Calculated properties

compound, symmetry, system, experiment, method, remark, WF [eV]
IrSi, Pnma, "(110) surface, outer planes as cut: Si/Ir2/Si/Si at depths of 0.0/0.5/1.0/1.4 Å, axes: 5.6 × 3.3 × 6.3 Å", IrSi (Pnma): work function 5.08 eV (photoemission in UHV), r2SCAN+rVV10//rev-vdW-DF2, not checked against measurements, 5.0
tetragonal tantalum trialuminide (Al3Ta), I4/mmm, "(110) slab, outer planes as cut: AlTa/Al2/AlTa/Al2 at depths of 0.0/1.4/2.7/4.1 Å, axes: 3.8 × 3.8 × 8.6 Å", "Al3Ta (phase not stated): work function 3 eV (1500 K, approximate)", r2SCAN+rVV10//rev-vdW-DF2, not checked against measurements, 4.4
hexagonal dipalladium silicide (Pd2Si), P-62m, "(10-11) slab, outer planes as cut: Si/Pd/Pd/Pd at depths of 0.0/0.2/0.7/1.0 Å", Pd2Si (P-62m): work function 5.1 eV, RPBE//rev-vdW-DF2, not checked against measurements, 4.5
NiSi, Pnma, "(111) surface, outer planes as cut: Si/Ni/Si2/Ni at depths of 0.0/0.2/0.4/0.6 Å, axes: 5.2 × 3.4 × 5.6 Å", NiSi (Pnma): work function 4.82 eV, r2SCAN+rVV10//rev-vdW-DF2, not checked against measurements, 4.9
Ta(110) surface, -, -, -, RPBE, -, 4.7
CuAl, C2/m, "(201) surface, outer planes as cut: AlCu/Al/Al/Al2Cu at depths of 0.0/0.1/0.8/1.6 Å, axes: 12.1 × 4.1 × 6.9 Å", -, rev-vdW-DF2, not checked against measurements, 4.7
hexagonal ruthenium metal (Ru), P6_3/mmc, "(10-15) slab, outer planes as cut: Ru/Ru/Ru/Ru at depths of 0.0/0.1/0.8/0.9 Å", "Ru (hcp, P63/mmc): work function 4.71 eV (298 K)", RPBE//rev-vdW-DF2, not checked against measurements, 4.4
Ni2Si, Pnma, "(111) surface, outer planes as cut: Ni/Ni/Si/Si at depths of 0.0/0.2/0.7/0.9 Å, axes: 5.0 × 3.7 × 7.0 Å", Ni2Si (Pnma): work function 4.94 eV, rev-vdW-DF2, not checked against measurements, 4.9